DFT results

La9In3C2 (P-3m1) by Meep, on r²SCAN -> contrast of the mask's dense lines 93.4 %, mask's difference in best focus between two pitches 13.6 nm
ZnSnAsP (I2₁2₁2₁) by harmonic phonons in HSE06 (as a correction to r²SCAN's) -> mean phonon frequency by HSE06 189 cm⁻¹, zero-point energy by HSE06 35.2 meV per atom, lowest phonon among the waves that double the cell (negative if imaginary) by HSE06 56 cm⁻¹, top of the phonon spectrum by HSE06 345 cm⁻¹, root-mean-square displacement of Sn along one axis at 0 K by HSE06 0.0376 Å, mean force constant of Sn by HSE06 185 N/m
Ti₃Nb₂Mo intermetallic (P2₁/m), (013) surface plane by r²SCAN -> work function 4.47 eV
defect chalcopyrite ZnAl₂Te₄ by ensemble Monte Carlo (on r²SCAN's valleys corrected by HSE06) -> drift velocity of electrons at 100 kV/cm 0.68 10⁷ cm/s
K5Sn2 (R-3m) by r²SCAN+rVV10 -> shear modulus 7 GPa, Young's modulus 19 GPa
BaMgTe2 (Pnma) by ensemble Monte Carlo (on r²SCAN's valleys corrected by HSE06) -> mean velocity of electrons over their first 50 nm at 100 kV/cm 0.48 10⁷ cm/s, drift velocity of electrons at 100 kV/cm 0.49 10⁷ cm/s
strontium zinc oxide SrZnO₂ (Pnma) by an optimally tuned hybrid with spin-orbit coupling -> calculated band gap 4.68 eV [measured: SrZnO2 (Pnma): band gap = 3.95 eV (nanostructure, optical absorption edge)]
Sc2SnSb (R-3m) by r²SCAN, for the best-conducting or the mean polarisation (remark: above a zero of ε1 at 1.68 eV that is too damped to count) -> energy of the lowest plasmon for the best-conducting or the mean polarisation 14.94 eV
lithium copper antimonide Li₂CuSb (F4̄3m), (111) surface plane by r²SCAN+rVV10 -> surface energy 0.71 J/m2
lead titanium oxide PbTi₂O₆ (Pbcn) by HSE -> calculated least direct gap 3.52 eV, calculated band gap with spin-orbit coupling 3.45 eV, density 6.62 g/cm³, energy above competing phases 35 meV/atom
ordered Hg₀.₂Cd₀.₈Te (R3m) by Boltzmann equation in r²SCAN+rVV10 -> share of the lattice thermal conductivity that is tunnelling between modes at 300 K by the Boltzmann equation in r2SCAN 7.73 %, ratio of the best direction's lattice thermal conductivity to the worst's at 300 K by the Boltzmann equation in r2SCAN 1.49, lattice thermal conductivity in its worst direction at 300 K by the Boltzmann equation in r2SCAN 1.03 W/(m K), mean width of the phonons, as a share of their frequency, at 300 K by the Boltzmann equation in r2SCAN 4.28 %, mean lattice thermal conductivity at 300 K by the Boltzmann equation in r2SCAN 1.36 W/(m K)
CaHfPt₂ intermetallic (Fm3̄m) by r²SCAN -> bulk modulus 137 GPa
thortveitite-type Sc₂Ge₂O₇ (C2/m) by r²SCAN, without spin-orbit coupling, over all directions -> electron effective mass 2.57 m_e
hafnium niobium telluride Hf₂NbTe₂ (I4/mmm) by the Boltzmann equation for a metal (r²SCAN, scaled by Ziman's formula, with PBEsol's spin-orbit correction) -> phonon-limited resistivity at 77 K by Ziman's formula in r2SCAN, with any correction for spin-orbit coupling 7.26 μΩ cm
strontium gallium oxide SrGa₂O₄ (Pnma) by Boltzmann equation in r²SCAN -> share of the lattice thermal conductivity that is tunnelling between modes at 600 K by the Boltzmann equation in r2SCAN 30.27 %, ratio of the best direction's lattice thermal conductivity to the worst's at 600 K by the Boltzmann equation in r2SCAN 1.72, lattice thermal conductivity in its worst direction at 600 K by the Boltzmann equation in r2SCAN 2.23 W/(m K), mean width of the phonons, as a share of their frequency, at 600 K by the Boltzmann equation in r2SCAN 6.17 %, mean lattice thermal conductivity in r2SCAN at 600 K 2.87 W/(m K)
In₂GeTe₆ (C2/c) by DD-RSH-CAM with spin-orbit coupling -> calculated band gap 1.34 eV
tantalum selenide Ta₂Se₃ (P2₁/m) by G0W0 from r²SCAN -> narrowing of the bands at the Fermi level by G0W0 from r2SCAN -1 %, occupied bandwidth by G0W0 from r2SCAN 7.49 eV, quasiparticle weight Z at the Fermi level by G0W0 from r2SCAN 0.684
KBa₁₂Ag₅ intermetallic (Immm) by r²SCAN -> formation energy -0.12 eV/atom
zinc beryllium telluride ZnBe₃Te₄ (I4̄2m) by r²SCAN+rVV10 -> shear modulus 37 GPa, Young's modulus 92 GPa
Cs2BiHgI6 (P21/c) by r²SCAN+rVV10 -> shear modulus 5 GPa, Young's modulus 14 GPa
Zn4TeS3 (P-43m) by HSE -> calculated band gap 2.30 eV
BiMg2FeO6 (R3) by r²SCAN+U -> bulk modulus 160 GPa
dysprosium magnesium sulfide Dy₄MgS₇ (C2/m) by r²SCAN+rVV10 (remark: 4f moments left out) -> magnetic moment 0.00 μB/atom
Sr(N3)2 (Fddd) by G0W0 from r²SCAN -> electrons' onset of fast impact ionisation by G0W0 11.38 eV, calculated band gap by G0W0, as the ionisation rates use it 7.01 eV, holes' onset of fast impact ionisation by G0W0 15.6 eV, lifetime of electrons 15 eV above the conduction bottom by G0W0 1.86 fs
MgAs₂O₄ (P4₂/mbc) by r²SCAN -> density 4.04 g/cm³, energy above competing phases -29 meV/atom, cohesive energy 4.51 eV/atom
copper magnesium gallium telluride CuMg₂GaTe₄ (I4̄2m) by r²SCAN -> magnetic moment 0.00 μB/atom
Na2(O2)Br (C2/c), (31-1) surface by r²SCAN+rVV10 -> surface energy 0.25 J/m2
Sc5O7 (C2/m), (20-3) surface by GGA-PBEsol -> surface energy 1.22 J/m2
Sc4GaS3 (P63/mmc), (10-12) surface by r²SCAN -> surface energy 0.95 J/m2
ScTi4N4 (I4/m) by r²SCAN -> formation energy -1.82 eV/atom
CdSc2Se4 (Fd-3m) by r²SCAN -> density 4.80 g/cm³, energy above competing phases -4 meV/atom, cohesive energy 4.38 eV/atom
ordered Hf₂In₂.₅Al₀.₅ (P4/m) by r²SCAN -> shear modulus 61 GPa, Young's modulus 152 GPa